{"compound": "KLiTe", "space_group": "P4/nmm", "system": "at 2 GPa", "method": "PBEsol", "calculated bandgap [eV]": 2.80}
{"compound": "fluorite cadmium fluoride", "system": "uniaxial [001] strain of -3%", "method": "PBE", "calculated bandgap [eV]": 2.86, "expt.": "unstrained CdF2 (Fm-3m): band gap 8.0 eV (approximate value)"}
{"compound": "Mo2CAl", "space_group": "P-6m2", "method": "LDA", "calculated bandgap [eV]": 0.00}
{"compound": "IrAl2", "space_group": "P4/mmm", "method": "PBEsol", "calculated bandgap [eV]": 0.00}
{"compound": "YPtP", "space_group": "F-43m", "method": "LDA (VWN)", "calculated bandgap [eV]": 0.00}
{"compound": "marcasite iron disulfide", "space_group": "Pnnm", "system": "pressure: 5 GPa", "method": "PBE0", "remark": "doubtful: the step to a band edge, which was taken from another method's bands, may not hold here", "calculated bandgap [eV]": 2.83}
{"compound": "B3N2P", "space_group": "I-4m2", "system": "+2% isotropic strain within the (100) plane", "method": "HSE06@PBE", "calculated bandgap [eV]": 1.86}
{"compound": "wurtzite boron nitride", "method": "HSE06@PBE", "calculated bandgap [eV]": 6.59, "expt.": "BN (phase not stated): band gap 6.4 eV (300 K, indirect)"}
{"compound": "2H-silicon carbide", "space_group": "P63mc", "method": "HSE06+D3(BJ)", "calculated bandgap [eV]": 3.18, "expt.": "band gap 3.2 eV (2H)"}
{"compound": "C", "space_group": "Fd-3m", "system": "-1.6% biaxial strain in the (001) plane", "method": "PBE0@PBE", "calculated bandgap [eV]": 5.72, "expt.": "unstrained C (diamond, Fd-3m): band gap 5.48 eV (298 K)"}
{"compound": "In2AlAs3", "space_group": "I-4m2", "method": "GW (G₀W₀@PBEsol)", "calculated bandgap [eV]": 0.95}
{"compound": "rock salt calcium selenide", "method": "HSE06", "calculated bandgap [eV]": 3.02, "expt.": "band gap 3.85 eV (NaCl type, single crystal, 2 K, indirect, X conduction band to Gamma valence band)"}
{"compound": "zinc germanium nitride (ZnGeN2)", "space_group": "R-3m", "system": "-2.4% isotropic strain within the (0001) plane", "method": "PBE0@PBE", "calculated bandgap [eV]": 2.89, "expt.": "unstrained ZnGeN2 (Pna21): band gap 3.4 eV (direct)"}
{"compound": "HfPdSi", "space_group": "F-43m", "method": "r²SCAN", "calculated bandgap [eV]": 0.80}
{"compound": "Hf2VCN2", "space_group": "P3m1", "method": "PBE", "calculated bandgap [eV]": 0.00}
{"compound": "rhombohedral LaAlO3", "space_group": "R-3c", "system": "at 6 GPa", "method": "HSE06@PBE", "calculated bandgap [eV]": 5.64, "expt.": "LaAlO3 (R-3c) at ambient pressure: band gap 5.6 eV (single crystal, optical measurement)"}